Simulation summary

LDA (VWN) predicts that trigonal Pt$_{2}$Ru$_{3}$ (No. 164) has a DOS near E$_{F}$ (about ±0.2 eV) of 1.403 states/eV per atom. PBE+D3(BJ) predicts that a freestanding sheet of SnCuO$_{2}$ (+2% uniaxial strain along the shortest lattice vector) has a uniaxial stress (tension positive) of 1.012 N/m. revPBE predicts that cubic FeMgPbH$_{6}$ (No. 216) has a cell volume per atom of 9.7 A^3/atom. DFT (PBEsol) gives InGaPSb (Cm) a minimum first-shell coordination distance d$_{min}$ of Sb of 2.611 Å and a maximum first-shell bond length around antimony of 2.871 Å. PET-OMAD-S (machine-learned potential) gives Zr6CN3 (R3) (+1.5% uniaxial strain along [0001]) a strain energy of 3.336 meV atom⁻¹ and a longitudinal stress in uniaxial tension (+) or compression (−) of 4.695 GPa. rev-vdW-DF2 gives TaNbTe4 (P-6m2) (+2% biaxial strain in the (0001) plane) a strain perpendicular to the (0001) plane of -0.927 %. r2SCAN meta-GGA predicts that trigonal LaLuO$_{3}$ (lanthanum lutetium oxide) (No. 156) has a reciprocal of the direction-averaged inverse hole effective mass of 1.237 m_0. DFT (PBEsol) predicts that GaAl4As5 (R3m) has a bulk modulus B$_{0}$ of 72 GPa. PBE+D3 gives Ga (Fm-3m) a cell volume per atom of 18.5 A^3/atom. In the lab, Ga (Cmcm) shows a volume of 18.68 Å³/atom (257 K, diffraction). DFT-LDA predicts that Sn2PbSi (R3m) (remark: doubtful: it includes the strain energy of another functional's geometry) has a ΔH$_{f}$ of 0.23 eV atom⁻¹. PET-OMat-S (machine-learned potential) predicts that orthorhombic Ni$_{2}$Ir$_{4}$Ge$_{3}$ (No. 38) has a lowest optical phonon frequency at Γ (imaginary shown as negative) of 45.05 cm^-1. DFT (PBE) predicts that HfMoSi (Pnma) has a ΔH$_{f}$ of -0.70 eV atom⁻¹. PET-MAD-S 1.6 (machine-learned potential) gives trigonal Nb$_{2}$SrBa$_{3}$O$_{9}$ (No. 164) (uniaxially strained by +2% along [0001]) a cell volume per atom of 15.8 A^3/atom. In experiments on unstrained Nb2SrBa3O9 (P63/mmc), the volume is 16.33 Å³/atom (diffraction). SCAN predicts that Fe4Co3Ni (P4/mmm) has a DOS near E$_{F}$ (about ±0.2 eV) of 0.781 states/eV per atom, an electron spin polarization in an energy window around E$_{F}$ of -65.62 % and a largest single-site spin moment (m$_{max}$) of 3.047 μ_B. DFT (PBE) gives tetragonal AlGaCo$_{2}$ (No. 123) (uniaxially strained by +3% along [110]) a cell volume per atom of 12.0 A^3/atom. WC predicts that orthorhombic MoZn$_{3}$N$_{4}$ (No. 31) has a ΔH$_{f}$ of -0.45 eV atom⁻¹. DFT (PBEsol) gives GaAl3N4 (P-4m2) (at 15 GPa) a relative change in volume ΔV/V$_{0}$ of -6.399 %. DFT (PBE) predicts that monoclinic NiPdPtFe (No. 10) (uniaxially strained by +3% along [100]) has a magnetic moment per atom of 1.14 μB/atom. DFT (PBE) predicts that trigonal NbZrHfN$_{3}$ (No. 156) (+1.5% (0001) biaxial strain, out-of-plane dimension fixed) (remark: doubtful) has a strain energy of 9.519 meV atom⁻¹. DFT (PBEsol) predicts that orthorhombic TaPb$_{2}$ScO$_{6}$ (No. 38) (+3.6% equibiaxial strain in (010)) has a lattice parameter a of 8.377 Å, a length of lattice vector b of 5.635 Å, a c lattice constant of 6.049 Å, a ρ of 8.565 g/cm³, an average nearest-neighbor distance ⟨d$_{NN}$⟩ of 2.042 Å and a minimum first-shell coordination distance d$_{min}$ of Sc of 2.003 Å. GLLB-SC predicts that trigonal Sc$_{2}$Ge$_{2}$Te$_{5}$ (No. 164) (uniaxially strained by -3% along [1$\bar{1}$00]) has a theoretical lowest direct band-gap energy E$_{dir}$ of 1.037 eV. r2SCAN meta-GGA predicts that tetragonal Zn$_{2}$ReLa (No. 123) has an average v$_{F}$ of 3.289 10⁵ m/s. r2SCAN+rVV10 gives tetragonal Mn$_{4}$SeTe$_{3}$ (No. 99) (-0.5% equibiaxial strain in (001)) a magnetic moment per atom of 0.00 μB/atom. PBE+D3 gives Sn2GeSi (P-4m2) (-1.5% biaxial strain in the (001) plane) a lowest optical phonon frequency at Γ (imaginary shown as negative) of 54.67 cm^-1.